Simulation summary

[r²SCAN+rVV10] Rb2ZnSe2 (rubidium zinc selenide) (No. 72): volume = 31.5 Å³ per atom
[r2SCAN] FeCo3C2 (iron cobalt carbide) (No. 6): magnetic moment = 0.00 μB per atom
[r2SCAN] MgMoO4 (magnesium molybdenum oxide) (No. 63): volume = 13.1 Å³ per atom; vs measured: MgMoO4 (C2/m): volume 13.23 Å³/atom (293 K, diffraction)
[r²SCANh] K16PdTi15S40 (potassium palladium titanium sulfide) (No. 1): volume = 25.5 Å³ per atom
[optB86b-vdW] Hf-Bi compound Hf3Bi2 (No. 139): density = 13.07 g/cm³, energy above competing phases = 78 meV/atom, states at Fermi level = 0.62 per eV per atom
[r2SCAN] Ba25TiF54 (barium titanium fluoride) (No. 1): density = 4.68 g/cm³, energy above competing phases = 39 meV/atom, cohesive energy = 5.41 eV/atom
[r2SCAN] Fe-Co-Al compound Fe3CoAl4 (No. 123), (104) surface: surface energy = 2.09 J/m²
[r2SCAN] Co2ZrGe (cobalt zirconium germanide) (No. 62): formation energy = -0.35 eV per atom
[HSE06] Ge3O20Sn7 (No. 13): calculated band gap = 3.30 eV
[HSE06] wolframite-type O4ScTa (No. 13): calculated band gap = 5.84 eV
[r2SCAN] FeCo4ZnSi2 (iron cobalt zinc silicide) (No. 123): bulk modulus = 226 GPa
[r2SCAN] RuIr2O6 (ruthenium iridium oxide) (No. 136), (110) surface, slab: large: adsorption energy of H2O by r2SCAN = -1.58 eV, adsorption energy of NH3 by r2SCAN = -2.26 eV, adsorption energy of H2O less that of NH3 by r2SCAN = 0.69 eV
[r²SCAN+rVV10] Mn3PdO8·4H2O (No. 2): shear modulus = 25 GPa, Young's modulus = 61 GPa
[r2SCAN] Li-Nb-V-Pd compound Li3Nb2V5Pd4 (No. 51): density = 7.40 g/cm³, energy above competing phases = 63 meV/atom, cohesive energy = 4.28 eV/atom, states at Fermi level = 0.73 per eV per atom
[r2SCAN] As17H9S19 (No. 1): electronic permittivity by r2SCAN = 5.03
[r2SCAN] Ge2HfO6 (No. 136): formation energy = -2.39 eV per atom